ordered Ga₀.₂Al₀.₈N (R3m), neutral antisite aluminum on the gallium sublattice (AlGa), cell size N_atoms = 40 | B3LYP | calculated widest gap near the Fermi level 4.960 eV | calculated gap between filled and empty levels 4.960 eV
ordered Hf₀.₂₅Ti₀.₂₅Zr₀.₅O₂ (C222), neutral zirconium vacancy (VZr), cell size N_atoms = 36 | PBEsol | calculated widest gap near the Fermi level 1.912 eV | calculated gap between filled and empty levels 0.051 eV
BP (I-4m2), under +1.6% of biaxial strain in the (001) plane | HSE03 | calculated widest gap near the Fermi level 1.489 eV | calculated gap between filled and empty levels 1.489 eV; vs lab value: unstrained BP (zincblende, F-43m): band gap 2.1 eV (300 K)
ordered Cd₀.₅Zn₀.₅O (P3m1), neutral zinc vacancy (VZn) (site 2 of 2), cell size N_atoms = 32 | HSE06 | calculated widest gap near the Fermi level 0.707 eV | calculated gap between filled and empty levels 0.062 eV | net spin moment of the cell 1.999 μB | largest spin moment on one atom 0.471 μB
ordered Sn₀.₅Si₀.₅O₂ (Cmmm), nitrogen at the oxygen position (NO) (4-fold site), +3% equibiaxial strain parallel to (010), a {110} plane of the underlying tetragonal lattice, N doping level 6.25% | LDA | calculated widest gap near the Fermi level 0.608 eV | calculated gap between filled and empty levels 0.608 eV
Sr₃VMnO₈ (R3m), neutral strontium vacancy (Vac_Sr) (site 1 of 3), cell size N_atoms = 26 | r²SCAN (remark: doubtful: the moment doesn't fit the electron count, so bands are partly filled on this k-mesh) | calculated widest gap near the Fermi level 1.088 eV | calculated gap between filled and empty levels 0.000 eV
Al₆As₃SbP₂ (Cm), neutral aluminum vacancy (VAl) (site 1 of 4), cell size N_atoms = 36 | HSE06 (remark: doubtful) | calculated widest gap near the Fermi level 0.731 eV | net spin moment of the cell 0.000 μB | largest spin moment on one atom 0.000 μB
ScGe₂SbTe₅ (P3m1), neutral tellurium vacancy (VTe) (next to 3 Sc), cell size N_atoms = 36 | LDA (remark: doubtful) | calculated widest gap near the Fermi level 0.557 eV
nickelous oxide (NiO) (R3̄m) | HSE03 | calculated widest gap near the Fermi level 4.212 eV | calculated gap between filled and empty levels 4.212 eV | largest spin moment on one atom 1.639 μB; vs lab value: band gap 4.0 eV (powder, O K-edge x-ray emission and absorption), ordered moment 2 μB (rhombohedral, for Ni, neutron diffraction)
Mg4GeSnO8 (P3m1), Zn substituting for Mg (site 2 of 2), 1 in 8 | PBE | calculated widest gap near the Fermi level 2.228 eV | calculated gap between filled and empty levels 2.228 eV
ordered Hf₀.₂₅Zr₀.₂₅Ti₀.₅O₂ (P2) | optB88-vdW | calculated widest gap near the Fermi level 3.034 eV | calculated gap between filled and empty levels 3.034 eV
ordered CoGe₀.₅Si₀.₅ (P2₁) | PBE0 | calculated widest gap near the Fermi level 0.796 eV | calculated gap between filled and empty levels 0.796 eV
WSeTe (P6₃mc), neutral interstitial copper (Cuᵢ), cell size N_atoms = 24 | r²SCAN | calculated widest gap near the Fermi level 0.390 eV | calculated gap between filled and empty levels 0.000 eV
ordered Rb₀.₅K₀.₅H (R3̄m), neutral native hydrogen interstitial (Hᵢ), cell size N_atoms = 28 | LDA | calculated widest gap near the Fermi level 2.180 eV | calculated gap between filled and empty levels 0.305 eV
ordered AlP₀.₇₅Sb₀.₂₅ (P1) | PBEsol | calculated widest gap near the Fermi level 0.609 eV | calculated gap between filled and empty levels 0.609 eV
ReAg₂Cl₆ (R3̄), neutral antisite silver on the rhenium sublattice (AgRe), cell size N_atoms = 36 | HSE06 (remark: not the ground state; doubtful) | calculated widest gap near the Fermi level 1.159 eV
ordered Ge₁.₅Si₁.₅N₄ (P6̄), neutral native germanium interstitial (Geᵢ), cell size N_atoms = 28 | LDA | calculated widest gap near the Fermi level 2.738 eV | calculated gap between filled and empty levels 0.137 eV
ZnCo2S4 (I41/amd) | PBEsol | calculated widest gap near the Fermi level 0.487 eV | calculated gap between filled and empty levels 0.487 eV
zinc-blende Si₀.₅Ge₀.₅ | HSE06@PBE | calculated widest gap near the Fermi level 1.100 eV | calculated gap between filled and empty levels 1.100 eV; vs lab value: Si0.5Ge0.5 (alloy, amorphous): optical gap 1.43 eV (film, hydrogenated a-Si,Ge:H, about 50 at.% Ge, magnetron sputtered, Tauc plot)
ordered Cs₀.₂₅K₀.₇₅Br (Im3̄m) | RPBE | calculated widest gap near the Fermi level 4.140 eV | calculated gap between filled and empty levels 4.140 eV
tetragonal thallium monosulfide (I4/mcm) | r²SCAN | calculated widest gap near the Fermi level 0.831 eV | calculated gap between filled and empty levels 0.831 eV; vs lab value: band gap 0.96 eV (single crystal, thermal gap from intrinsic conductivity normal to the cleavage plane)
ordered Mg₀.₅Zn₀.₅O (R3̄m), chlorine at the oxygen position (ClO), substitution level 1/14 | r²SCAN | calculated widest gap near the Fermi level 3.054 eV | calculated gap between filled and empty levels 0.000 eV; vs lab value: Mg0.5Zn0.5O (alloy): band gap 4.5 eV (film)
Cd₄Zn₂S₅Se (P1), neutral sulfur vacancy (VS) (site 3 of 5), cell size N_atoms = 24 | rev-vdW-DF2 | calculated widest gap near the Fermi level 1.372 eV | calculated gap between filled and empty levels 1.372 eV
CdZnSiO4 (I212121) | HSE06@PBE | calculated widest gap near the Fermi level 3.877 eV | calculated gap between filled and empty levels 3.877 eV
Sr₆GaN₅ (P6₃/mcm), carbon at the nitrogen position (CN) (3-fold site), substitution level 1/10 | HSE06 | calculated widest gap near the Fermi level 1.149 eV | calculated gap between filled and empty levels 1.149 eV | net spin moment of the cell 1 μB | largest spin moment on one atom 0.352 μB
ordered CuGa₀.₅Al₀.₅O₂ (P3̄m1), neutral oxygen vacancy (VO) (next to 3 Al and 1 Cu), cell size N_atoms = 32 | RPBE | calculated widest gap near the Fermi level 1.339 eV | calculated gap between filled and empty levels 1.339 eV; vs lab value: undoped CuGa0.5Al0.5O2 (alloy, R-3m): band gap 2.84 eV (optical absorption)
CaCl2-type TiO2 (Pnnm), H substituting for O, under -1.5% of biaxial strain in the (100) plane, 6.25% H | PBE | calculated widest gap near the Fermi level 2.185 eV | calculated gap between filled and empty levels 0.000 eV; vs lab value: undoped TiO2 (tetragonal): band gap 3.05 eV
GaAlO3 (P1), neutral Al-on-Ga antisite (6-fold site), 30-atom cell | r2SCAN+D3(BJ) | calculated widest gap near the Fermi level 4.038 eV | calculated gap between filled and empty levels 4.038 eV; vs lab value: GaAlO3 (alloy, R-3c): band gap 6.45 eV (film, XPS energy-loss onset)
rhombohedral tetraaluminium tricarbide, at a (0001) biaxial strain of -1.5% | HSE06 | calculated widest gap near the Fermi level 2.128 eV | calculated gap between filled and empty levels 2.128 eV; vs lab value: unstrained Al4C3 (R-3m): band gap 3.0 eV (approximate value)
Mg₃NH₃ (Pm3̄m) | HSE06@PBE | calculated widest gap near the Fermi level 4.398 eV | calculated gap between filled and empty levels 4.398 eV
α-Ga2O3 (R-3c) | PBE0@PBE | calculated widest gap near the Fermi level 5.140 eV | calculated gap between filled and empty levels 5.140 eV; vs lab value: band gap 5.1 eV (α, corundum)
spinel zinc indate (Fd3̄m) | HSE06 | calculated widest gap near the Fermi level 2.952 eV | calculated gap between filled and empty levels 2.952 eV